First-principles data

Cl1 I3 Ti1 (space group P63mc), at 3 GPa
functional: DFT (LDA)
V/N: 31.1 Å³ per atom

S3 Se2 Sn3 Te1 (space group Cm)
functional: HSE06+D3(BJ)
V/N: 24.1 Å³ per atom

Cd1 Mg2 O4 Zn1 (space group I-42m)
functional: DFT-PBEsol
V/N: 12.8 Å³ per atom

Pt1 S3 Se3 Sn2 (space group Cm), +2% biaxial strain in the (001) plane
functional: DFT (LDA)
remark: doubtful: it relaxed to a cell whose proportions differ from the given one's by over 8%
V/N: 21.3 Å³ per atom

Mg1 O4 Y2 (space group Imma)
functional: r2SCAN+D3(BJ)-ATM
V/N: 13.9 Å³ per atom

Cl6 Na1 Re1 (space group R-3)
functional: DFT-PBEsol
remark: doubtful: two programs disagree under PBEsol
V/N: 26.9 Å³ per atom

Al1 As1 Se1 Si1 (space group P3m1), -1% uniaxial strain along [11-20]
functional: PET-MAD-S 1.6+D3(BJ) (machine-learned potential)
V/N: 23.4 Å³ per atom

Al3 Ga1 In2 P6 (space group C222)
functional: PET-MAD-S 1.6 (machine-learned potential)
V/N: 22.1 Å³ per atom

A15 Nb3Sn (space group Pm-3n), -1.6% uniaxial strain along [001]
functional: r2SCAN+D3(BJ)-ATM
V/N: 18.4 Å³ per atom
observed: unstrained Nb3Sn (Pm-3n): volume 18.33 Å³/atom (diffraction)

α-cristobalite silica (space group P41212)
functional: rigid-ion Morse (force field)
V/N: 13.3 Å³ per atom
observed: volume 14.27 Å³/atom (diffraction)

Al6 Co4 Mo1 W1 (space group I4/mmm)
functional: DFT (r2SCAN)
V/N: 12.6 Å³ per atom

Ti3GaB (space group Cmcm)
functional: DFT-PBEsol
V/N: 14.4 Å³ per atom